Simulation summary

| compound | symmetry | system | measured | theory | mean atomic volume [Å3/atom] |
|---|---|---|---|---|---|
| AuCd-type MoPt | - | +0.75% biaxial strain in the (010) plane | - | r²SCAN | 15.3 |
| CuAu-ordered InGaP$_{2}$ | P-4m2, no. 115 | +1.5% biaxial strain in the (001) plane | - | PET-OMat-S+D3(BJ) (machine-learned potential) | 23.1 |
| AlB2-type ScB$_{2}$ | - | at 6 GPa | ScB2 (P6/mmm) at ambient pressure: volume = 10.08 Å³/atom (diffraction) | r²SCAN | 9.8 |
| rock-salt TiC | Fm-3m | at 12 GPa | TiC (Fm-3m) at ambient pressure: volume = 10.13 Å³/atom (diffraction) | PBEsol | 9.5 |
| bcc Sn | - | - | Sn (I41/amd): volume = 27.05 Å³/atom (diffraction) | LDA | 26.2 |
| wurtzite InN | - | +4.5% biaxial strain in the (0001) plane | unstrained InN (P63mc): volume = 15.39 Å³/atom (diffraction) | PBEsol | 16.2 |
| hcp Mg | P63/mmc | +1.5% biaxial strain in the (10-10) plane | unstrained Mg (P63/mmc): volume = 23.79 Å³/atom (diffraction) | PET-OMAD-S (machine-learned potential) | 22.8 |
| stishovite (SiO2) | P42/mnm | - | volume = 7.79 Å³/atom (diffraction) | PBEsol | 7.9 |
| rocksalt NbC | - | at 7.5 GPa | NbC (Fm-3m) at ambient pressure: volume = 11.16 Å³/atom (diffraction) | PBE | 11.0 |
| fcc Ca | Fm-3m, no. 225 | - | volume = 43.93 Å³/atom (298 K, diffraction) | PET-MAD-S 1.6 (machine-learned potential) | 43.1 |
| cubic Li$_{3}$Bi | - | - | - | PET-MAD-S 1.6 (machine-learned potential) | 18.7 |
| hcp Zn | P6$_{3}$/mmc, no. 194 | - | volume = 15.21 Å³/atom (diffraction) | PBEsol | 14.0 |
| alpha-GeTe | R3m | -1% biaxial strain in the (0001) plane | unstrained GeTe (Fm-3m): volume = 27.27 Å³/atom (diffraction) | PBE | 27.6 |
| WMoGeSi | Pmm2, no. 25 | - | - | vdW-DF2 | 16.8 |
| TiTaW$_{2}$ intermetallic | P4mm, no. 99 | - | - | PBE | 16.7 |
| rhenium phosphide (ReP$_{2}$) | P6$_{3}$/mmc, no. 194 | - | - | PBEsol | 15.4 |
| Rb | Im-3m, no. 229 | - | volume = 88.56 Å³/atom (90 K, diffraction) | PBEsol | 86.5 |
| Mo$_{3}$Ir intermetallic | Pm-3n, no. 223 | - | - | LDA | 14.8 |
| AgIn intermetallic | P-3m1, no. 164 | - | - | r²SCAN | 21.2 |
| Al$_{4}$PN$_{3}$ | R3m, no. 160 | - | - | PET-OMat-S (machine-learned potential) | 12.6 |
| NbMo3 | Cmmm | - | - | PBE | 16.3 |
| Li | Im-3m, no. 229 | started as bcc | volume = 21.61 Å³/atom (293 K, diffraction) | LDA | 18.5 |
| B2 TiRu | Pm-3m, no. 221 | - | volume = 14.42 Å³/atom (diffraction) | PBE | 14.6 |
| sodium niobium oxide (NaNbO$_{2}$) | P6$_{3}$/mmc, no. 194 | - | volume = 11.01 Å³/atom (diffraction) | PET-MAD-S 1.6 (machine-learned potential) | 11.2 |